{"formula": "layered perovskite strontium orthotitanate", "measured": "band gap = 3.33 eV (Ruddlesden-Popper n=1 layered perovskite, tetragonal, powder, UV-Vis diffuse reflectance)", "xc": "DD-r²SCANH with spin-orbit coupling", "calculated Eg [eV]": 4.3}
{"formula": "corundum-type In2O3", "sg": "R-3c", "measured": "optical gap = 3.7 eV (corundum (α))", "xc": "HSE06", "calculated Eg [eV]": 2.7}
{"formula": "Li3La7B8O24", "sg": "P1", "xc": "r²SCAN", "calculated Eg [eV]": 5.0}
{"formula": "CdGe5Te6", "sg": "P3m1", "xc": "r²SCAN+rVV10", "calculated Eg [eV]": 0.8}
{"formula": "rutile manganese difluoride", "sg": "P4_2/mnm", "measured": "band gap = 9.0 eV (rutile)", "xc": "r²SCAN+U", "calculated Eg [eV]": 3.6}
{"formula": "UBaO2Br6", "sg": "P2_1", "xc": "HSE06", "calculated Eg [eV]": 2.9}
{"formula": "TiCdAg2S4", "sg": "I-4", "xc": "HSE06", "calculated Eg [eV]": 2.1}
{"formula": "Mn2BaP2", "sg": "I4/mmm", "xc": "HSE06", "calculated Eg [eV]": 1.0}